Calculated properties

According to PBEsol, Sc6AsP2Sb3 (No. 12) has a D(E) averaged from about 0.4 eV below to about 0.4 eV above EF of 0.276 states/eV per atom.
According to optB88-vdW, Au2ZnIn3 (Pn-3m) (on the lattice of Au2Al3Zn) (remark: doubtful) has a D(E) averaged from about 0.4 eV below to about 0.4 eV above EF of 0.318 states/eV per atom.
At the WC level, MoN (No. 139) (fixed CrN cell) shows a D(E) averaged from about 0.4 eV below to about 0.4 eV above EF of 0.643 states/eV per atom.
At the HSE06 level, MnFePtCo (No. 44) (uniaxial [100] strain of -3.6%, laterally clamped) (remark: doubtful: it relaxed to a cell whose proportions differ from the given one's by over 8%) shows a D(E) averaged from about 0.4 eV below to about 0.4 eV above EF of 0.342 states/eV per atom, a maximum site-projected spin moment of 4.234 μB and an axial stress under uniaxial loading (tensile positive) of -6.317 GPa.
At the PBEsol level, Cd5CrNi2O8 (No. 123) shows a D(E) averaged from about 0.4 eV below to about 0.4 eV above EF of 0.397 states/eV per atom, a DOS spin polarization near EF of -20.17 %, a Hill-averaged shear modulus GH of 38.77 GPa, a Hill Young's modulus EH of 106.8 GPa, a C11 of 243.8 GPa and a C12 of 156.9 GPa.
At the PBEsol level, NbSi (No. 194) shows a D(E) averaged from about 0.4 eV below to about 0.4 eV above EF of 0.560 states/eV per atom and an energy relative to the Cmmm phase of -10.73 meV atom⁻¹.
According to BEEF-vdW, SrCaPd2CuGe3 (No. 1) has a D(E) averaged from about 0.4 eV below to about 0.4 eV above EF of 0.541 states/eV per atom.
At the OFR2 level, tetragonal W5Si3 (P = 6 GPa) shows a D(E) averaged from about 0.4 eV below to about 0.4 eV above EF of 0.549 states/eV per atom.
At the HSE06+D3(BJ) level, C12H12Br2Cl2AuN2 (P-1) (+1.2% uniaxial strain along [100]) shows a D(E) averaged from about 0.4 eV below to about 0.4 eV above EF of 0.091 states/eV per atom.
At the OFR2 level, TiFeB2 (P21/c) shows a D(E) averaged from about 0.4 eV below to about 0.4 eV above EF of 0.532 states/eV per atom, a DOS spin polarization near EF of -14.18 % and a maximum site-projected spin moment of 1.899 μB.
At the PBEsol level, Sn6S5 (No. 12) (-1.6% [001] uniaxial strain) shows a D(E) averaged from about 0.4 eV below to about 0.4 eV above EF of 0.290 states/eV per atom, a strain energy of 0.629 meV atom⁻¹ and an axial stress under uniaxial loading (tensile positive) of -0.535 GPa.
According to PBEsol, ZrCoSi (No. 62) ((100) in-plane biaxial strain of +3%) has a D(E) averaged from about 0.4 eV below to about 0.4 eV above EF of 0.758 states/eV per atom, a strain energy of 27.72 meV atom⁻¹ and a mean in-plane normal stress in the tension-positive convention of 9.776 GPa.
According to optPBE-vdW, BeCu2PbTe4 (C2) has a D(E) averaged from about 0.4 eV below to about 0.4 eV above EF of 0.380 states/eV per atom.
At the r2SCAN level, FeIr7 (No. 225) shows a D(E) averaged from about 0.4 eV below to about 0.4 eV above EF of 0.849 states/eV per atom and a maximum site-projected spin moment of 3.388 μB.
According to r2SCAN, BaAg2CuF8 (No. 82) has a D(E) averaged from about 0.4 eV below to about 0.4 eV above EF of 0.250 states/eV per atom, a DOS spin polarization near EF of 11.97 % and a maximum site-projected spin moment of 0.714 μB.
At the PBEsol level, MnFe3Pt12 (No. 229) (remark: not the ground state) shows a D(E) averaged from about 0.4 eV below to about 0.4 eV above EF of 0.982 states/eV per atom, a DOS spin polarization near EF of -26.49 %, a Hill-averaged shear modulus GH of 101.0 GPa, a Hill Young's modulus EH of 267.5 GPa, a C11 of 351.6 GPa and a C12 of 205.2 GPa.
According to PBEsol, Ti10PdPt (No. 12) has a D(E) averaged from about 0.4 eV below to about 0.4 eV above EF of 1.393 states/eV per atom, a Hill-averaged shear modulus GH of 37.15 GPa, a Hill Young's modulus EH of 102.3 GPa, a VRH Poisson's ratio of 0.377, a longitudinal sound speed in the polycrystalline material of 5.266 km s⁻¹ and a transverse sound velocity vt of the polycrystalline aggregate of 2.342 km s⁻¹.
At the SOGGA level, Pd5Ag2Cu2Sn3 (No. 44) shows a D(E) averaged from about 0.4 eV below to about 0.4 eV above EF of 0.393 states/eV per atom.
According to vdW-DF-C09, Co2AgS4 (No. 227) (P = 7.5 GPa) has a D(E) averaged from about 0.4 eV below to about 0.4 eV above EF of 0.508 states/eV per atom.
According to AM05, Hf3Ru2Ni (No. 139) (I4/mmm chemical order, 67% hetero-pairs) has a D(E) averaged from about 0.4 eV below to about 0.4 eV above EF of 0.649 states/eV per atom.
At the HSE06 level, WCo (No. 51) shows a D(E) averaged from about 0.4 eV below to about 0.4 eV above EF of 0.616 states/eV per atom.
According to HSE06, Co9CuSn2 (No. 164) has a D(E) averaged from about 0.4 eV below to about 0.4 eV above EF of 0.340 states/eV per atom, a DOS spin polarization near EF of -30.89 % and a maximum site-projected spin moment of 2.166 μB.
At the r2SCAN level, Au7Ni2Sn2Sb (No. 164) (P = 12 GPa) shows a D(E) averaged from about 0.4 eV below to about 0.4 eV above EF of 0.351 states/eV per atom.
According to r2SCAN+D3(BJ), Mo3PtS7Te (No. 6) (-2.4% [100] uniaxial strain) (remark: doubtful: the average over energy may be far from the value at the Fermi level itself, and can even change the other way) has a D(E) averaged from about 0.4 eV below to about 0.4 eV above EF of 0.131 states/eV per atom.
According to r2SCAN, Ge2Sn9C5 (R3m) has a D(E) averaged from about 0.4 eV below to about 0.4 eV above EF of 0.338 states/eV per atom.
At the r2SCAN level, NbRu2 (P63/mmc) shows a D(E) averaged from about 0.4 eV below to about 0.4 eV above EF of 0.989 states/eV per atom.
According to PBEsol, Ta2CoIrGe2 (No. 26) ((100) in-plane biaxial strain of +1.2%) (remark: doubtful: the average over energy may be far from the value at the Fermi level itself, and can even change the other way) has a D(E) averaged from about 0.4 eV below to about 0.4 eV above EF of 0.441 states/eV per atom.
According to r2SCAN, Ti2As (Pnma) (on the lattice of Ti2P) has a D(E) averaged from about 0.4 eV below to about 0.4 eV above EF of 0.708 states/eV per atom.
According to r2SCAN+D3(BJ)-ATM, BaSrZrTaO6 (No. 129) has a D(E) averaged from about 0.4 eV below to about 0.4 eV above EF of 0.195 states/eV per atom and a total energy with respect to the F-43m-ordered phase of -4.379 meV atom⁻¹.
At the TPSS level, Ca3W2N6 (No. 139) shows a D(E) averaged from about 0.4 eV below to about 0.4 eV above EF of 0.096 states/eV per atom.
At the r2SCAN+D3(BJ) level, HfZrV6Ge4 (No. 38) ((001) in-plane biaxial strain of -1.2%) (remark: doubtful: the average over energy may be far from the value at the Fermi level itself, and can even change the other way) shows a D(E) averaged from about 0.4 eV below to about 0.4 eV above EF of 0.467 states/eV per atom.
According to r2SCAN, high-temperature V3O5 (No. 15) (P = 5 GPa) has a D(E) averaged from about 0.4 eV below to about 0.4 eV above EF of 0.486 states/eV per atom, a DOS spin polarization near EF of 99.87 % and a maximum site-projected spin moment of 1.731 μB. As measured, V3O5 (P2/c) at ambient pressure has an ordered moment of 1.05 μB (for V, 1.5 K, neutron powder diffraction).